Computed values

Experimentally, InP (F-43m) has a shear modulus of 34 GPa and a Young's modulus of 89 GPa. We ran r2SCAN+rVV10 on cubic indium(III) phosphide (F-43m) and found that its G-modulus is 34 GPa and its Young modulus is 87.7 GPa. We ran r²SCAN on the (10-12) facet of HgAs2O6 (P-31m) and found that its surface energy is 0.64 J m-2. When CuGeSiP3 (Cm) is calculated with r²SCAN, the K_0 is 98 GPa. We ran G₀W₀@r2SCAN, before the exciton on K4Hf5O12 (P-3m1) and found that its calculated G0W0 band gap without excitonic effects is 5.39 eV. As measured, Sb2S3 (Pnma) has a volume of 24.37 Å³/atom (diffraction). When stibnite antimony(III) sulfide (Pnma) is calculated with r2SCAN+rVV10, the average volume per atom is 24.7 Å^3/atom. We ran r2SCAN+U on Ni3(AsO4)2 (Cmce) and found that its K_0 is 151 GPa. When Ta3AlC (Pm-3m) is calculated with r²SCAN (remark: the magnetic order is undecided), the total magnetic moment per atom is 0.23 Bohr magnetons per atom. We ran HSE on BeIn2S4 (I-42m) and found that its calculated band-gap energy is 2.75 eV.